DFT results

Compound	Space group	Case	observed	Method	Result
Ca4PBr5	C2/m, #12	(010) face, film 6.2 angstroms in thickness	-	PBEsol	computed direct band gap 1.100 eV
CoPSe	Pca2_1, #29	(010) face, film 11.1 angstroms in thickness	-	TM	computed direct band gap 0.749 eV
Sb2SeTe2	P-1, #2	-	Sb2SeTe2 (alloy, R-3m): band gap = 0.24 eV (300 K, infrared transmission)	HSE06+D3	computed direct band gap 0.418 eV
In2B2PAs3	Cm, #8	-	-	HSE06	computed direct band gap 0.448 eV; directionally averaged hole effective mass (harmonic mean) 0.202 mₑ
GaAgOS	P2_1/c, #14	(001) face, film 14.6 angstroms in thickness	-	HSE06	computed direct band gap 2.648 eV
Cd4ZnS5 (cadmium zinc sulfide)	-	(010) thin film, around 10 Å thick, {110} surface in the parent cubic setting, substitutional O on the outermost S sites	-	TASK	computed direct band gap 2.228 eV
AgIBr2	C2/m, #12	-	-	sX-LDA	computed direct band gap 1.078 eV
Bi3NaO4Br2	Amm2, #38	-	-	r2SCAN+D4	computed direct band gap 3.167 eV
Ag2SiSe3	P2_1/c, #14	(010) face, film 10.3 angstroms in thickness	-	N12	computed direct band gap 1.715 eV
RbLiCl2	P4/nmm	(100) surface, 9.4 Å film	-	HSE06	computed direct band gap 6.143 eV
NaYTl2Cl6 (sodium yttrium thallium chloride)	R-3, #148	(11-20) face, film 11.3 angstroms in thickness	-	HSE06	computed direct band gap 4.802 eV
NaAgC2	P4/mmm	-	-	GW (G₀W₀@r2SCAN)	computed direct band gap 3.278 eV